{"formula": "Ag₁₈TcOI₄F₁₆", "sg": "P2/m", "xc": "hybrid DFT (HSE06)", "theoretical minimum vertical gap between the valence and conduction bands [eV]": 1.34}
{"formula": "Ba₃SnTe₄", "sg": "R3m", "xc": "hybrid DFT (HSE06)", "theoretical minimum vertical gap between the valence and conduction bands [eV]": 1.59, "theoretical electronic band gap Eg with SOC included [eV]": 1.54, "density ρ [g/cm³]": 5.06, "E_hull (compound itself excluded from the hull) [meV per atom]": 11}
{"formula": "SrLaPSe", "sg": "P4/mmm", "xc": "hybrid DFT (HSE06)", "theoretical minimum vertical gap between the valence and conduction bands [eV]": 0.68, "theoretical electronic band gap Eg with SOC included [eV]": 0.61}
{"formula": "Cs₁₀Mg₇Zn₃As₁₀", "sg": "C222", "xc": "hybrid DFT (HSE06)", "theoretical minimum vertical gap between the valence and conduction bands [eV]": 1.57, "theoretical electronic band gap Eg with SOC included [eV]": 1.41}
{"formula": "Cu₃SbS₃", "sg": "Pnma", "xc": "HSE06+D3", "theoretical minimum vertical gap between the valence and conduction bands [eV]": 2.08, "theoretical electronic band gap Eg with SOC included [eV]": 1.71, "density ρ [g/cm³]": 5.59, "E_hull (compound itself excluded from the hull) [meV per atom]": 5, "lab value": "Cu3SbS3 (I-43m): band gap 1.0 eV (approximate); Cu3SbS3 (skinnerite, P21/c): density 5.1 g/cm³ (calculated from X-ray cell)"}
{"formula": "K3Gd3O5NH", "sg": "Cm", "xc": "hybrid DFT (HSE06)", "theoretical minimum vertical gap between the valence and conduction bands [eV]": 4.54, "theoretical electronic band gap Eg with SOC included [eV]": 4.41}
{"formula": "CuVO4", "sg": "C2/c", "xc": "r2SCANh", "theoretical minimum vertical gap between the valence and conduction bands [eV]": 1.58, "density ρ [g/cm³]": 3.99, "E_hull (compound itself excluded from the hull) [meV per atom]": 158}
{"formula": "Sr₆Mg₂As₂Te₅", "sg": "R-3m", "xc": "hybrid DFT (HSE06)", "theoretical minimum vertical gap between the valence and conduction bands [eV]": 2.62, "theoretical electronic band gap Eg with SOC included [eV]": 1.89}
{"formula": "ZnTcO₃F₃", "sg": "R3", "xc": "hybrid DFT (HSE06)", "theoretical minimum vertical gap between the valence and conduction bands [eV]": 4.18, "theoretical electronic band gap Eg with SOC included [eV]": 3.89}
{"formula": "lanthanum copper oxyselenide", "sg": "P4/nmm", "xc": "hybrid DFT (HSE06)", "theoretical minimum vertical gap between the valence and conduction bands [eV]": 2.72, "theoretical electronic band gap Eg with SOC included [eV]": 2.63, "lab value": "band gap 2.8 eV (powder, diffuse reflectance absorption edge)"}
{"formula": "KBaScPoO₆", "sg": "F-43m", "xc": "hybrid DFT (HSE06)", "theoretical minimum vertical gap between the valence and conduction bands [eV]": 2.69}
{"formula": "K₂ZnSe₂", "sg": "Ibam", "xc": "hybrid DFT (HSE06)", "theoretical minimum vertical gap between the valence and conduction bands [eV]": 3.21, "lab value": "band gap 3.4 eV (powder, diffuse reflectance)"}
{"formula": "olivine-type Ca₂GeS₄", "xc": "hybrid DFT (HSE06)", "theoretical minimum vertical gap between the valence and conduction bands [eV]": 3.73, "theoretical electronic band gap Eg with SOC included [eV]": 3.68}
{"formula": "TiV₂O₇", "sg": "C2/c", "xc": "hybrid DFT (HSE06)", "theoretical minimum vertical gap between the valence and conduction bands [eV]": 3.70}
{"formula": "Sr₂ZrGeO₆", "sg": "Pnma", "xc": "hybrid DFT (HSE06)", "theoretical minimum vertical gap between the valence and conduction bands [eV]": 5.24, "theoretical electronic band gap Eg with SOC included [eV]": 5.24}
{"formula": "AlB4C6N2", "sg": "Amm2", "xc": "hybrid DFT (HSE06)", "theoretical minimum vertical gap between the valence and conduction bands [eV]": 1.27}
{"formula": "nickel molybdate", "sg": "Cmcm", "xc": "r2SCAN+U+rVV10", "theoretical minimum vertical gap between the valence and conduction bands [eV]": 3.70, "theoretical electronic band gap Eg with SOC included [eV]": 3.58, "lab value": "NiMoO4 (C2/m): smallest direct gap 2.99 eV (single crystal, 295 K, optical absorption), optical gap 2.81 eV (powder, UV-Vis diffuse reflectance)"}
{"formula": "GeSi₄H₂I", "sg": "C2/m", "xc": "hybrid DFT (HSE06)", "theoretical minimum vertical gap between the valence and conduction bands [eV]": 2.03, "theoretical electronic band gap Eg with SOC included [eV]": 1.79}
{"formula": "lutetium scandate", "sg": "P6₃cm", "xc": "hybrid DFT (HSE06)", "theoretical minimum vertical gap between the valence and conduction bands [eV]": 4.72}
{"formula": "Ba2Sc2O5", "sg": "P4/mbm", "xc": "hybrid DFT (HSE06)", "theoretical minimum vertical gap between the valence and conduction bands [eV]": 4.00, "theoretical electronic band gap Eg with SOC included [eV]": 4.00}
{"formula": "Y2ZnSe4", "sg": "Pnma", "xc": "hybrid DFT (HSE06)", "theoretical minimum vertical gap between the valence and conduction bands [eV]": 2.75, "theoretical electronic band gap Eg with SOC included [eV]": 2.61}
{"formula": "La2FeGaO6", "sg": "P21/c", "xc": "hybrid DFT (HSE06)", "theoretical minimum vertical gap between the valence and conduction bands [eV]": 3.45, "density ρ [g/cm³]": 6.92, "E_hull (compound itself excluded from the hull) [meV per atom]": 17}
{"formula": "Sr₅V₃O₁₃", "sg": "P6₃/m", "xc": "r2SCANh", "theoretical minimum vertical gap between the valence and conduction bands [eV]": 3.18, "density ρ [g/cm³]": 4.09, "E_hull (compound itself excluded from the hull) [meV per atom]": 14}
{"formula": "Cu2CdSiTe2S2", "sg": "C2", "xc": "r2SCANh", "theoretical minimum vertical gap between the valence and conduction bands [eV]": 1.62, "theoretical electronic band gap Eg with SOC included [eV]": 1.57, "density ρ [g/cm³]": 5.25, "E_hull (compound itself excluded from the hull) [meV per atom]": 49}